VGaO₄ (Cmmm) (pressurized to 10 GPa) was studied in SevenNet-l3i5 (machine-learned potential), where its atomic volume equals 10 A^3/atom.
Experiment gives K4P3 (Cmcm) a volume of 29.86 Å³/atom (diffraction). K4P3 (Cmcm) was studied in PET-OMat-S (machine-learned potential), where its atomic volume equals 31 A^3/atom.
Experimentally, unstrained WB (I41/amd) has a volume of 10.27 Å³/atom (diffraction). β-WB (Cmcm) (-1.5% [001] uniaxial strain) was studied in DFT (PBE), where its atomic volume equals 10 A^3/atom.
TaAlLiP₃ (Ama2) was studied in MACE-MPA-0 (machine-learned potential), where its atomic volume equals 20 A^3/atom.
Within DFT (PBEsol), InAgAu₂ (P6̄m2) is found to have an atomic volume of 21 A^3/atom.
As measured, unstrained Ga (Cmce) has a volume of 19.47 Å³/atom (diffraction). Within SevenNet-l3i5 (machine-learned potential), Ga (Cmce) (+2.4% biaxial strain in the (100) plane) is found to have an atomic volume of 21 A^3/atom.
Co₂GeSi (P2₁) (+1% [100] uniaxial strain) was studied in DFT (PBEsol), where its atomic volume equals 11 A^3/atom.
Within DFT (PBEsol), ScLaCaO₄ (I4mm) is found to have an atomic volume of 14 A^3/atom.
Within MEAM (force field), L10 PdNi (P4/mmm) is found to have an atomic volume of 13 A^3/atom.
Within DFT (PBEsol), CuCo (Fd3̄m) is found to have an atomic volume of 11 A^3/atom.
Experimentally, TiBaO3 (P4mm) has a volume of 12.85 Å³/atom (diffraction). Within SevenNet-0 (machine-learned potential), tetragonal perovskite TiBaO₃ is found to have an atomic volume of 14 A^3/atom.
Within r2SCAN meta-GGA, Ca₄AsBiO (I4mm) is found to have an atomic volume of 25 A^3/atom.
Within r2SCAN meta-GGA, AlIn₂N₃ (P3̄m1) (pressurized to 8 GPa) is found to have an atomic volume of 11 A^3/atom.
ZnNiMg₄Ge₂ (P3̄m1) was studied in DFT (PBE), where its atomic volume equals 19 A^3/atom.
CrFeNi2 (Pmmm) was studied in DFT (PBE), where its atomic volume equals 11 A^3/atom.
Y₄Sb₂Te₃ (P4̄3m) was studied in DFT (PBEsol), where its atomic volume equals 38 A^3/atom.